Calculated properties

Within PBEsol, BaSiP2O8 [C2/m] (biaxially strained by -0.8% in the (001) plane) is found to have a volume of 12 Å³/atom.
Within r2SCAN, ordered In2.5Ga0.5Te4 [I-4] is found to have a volume of 33 Å³/atom.
Within PBEsol, Pt3CuSi6 [R-3m] is found to have a volume of 16 Å³/atom.
Within r²SCAN+D3(BJ), C18H10Cl2O2Se2 [P-1] is found to have a volume of 11 Å³/atom.
Mg3Pb4S7 [R-3m] was studied in r2SCAN, where its volume equals 23 Å³/atom.
CsSn2Br5 [I4/mcm] (uniaxial strain ε = -3% along [110]) was studied in CHGNet 0.3.0 (machine-learned potential), where its volume equals 38 Å³/atom. Experiment gives unstrained CsSn2Br5 (I4/mcm) a volume of 34.36 Å³/atom (diffraction).
Within PBEsol, Zr3O [R-3c] (uniaxial strain ε = +0.75% along [11-20]) is found to have a volume of 17 Å³/atom. When unstrained Zr3O (R-3c) is measured, the volume is 17.83 Å³/atom (diffraction).
Within PBEsol, NbW [I4_1/amd] is found to have a volume of 16 Å³/atom.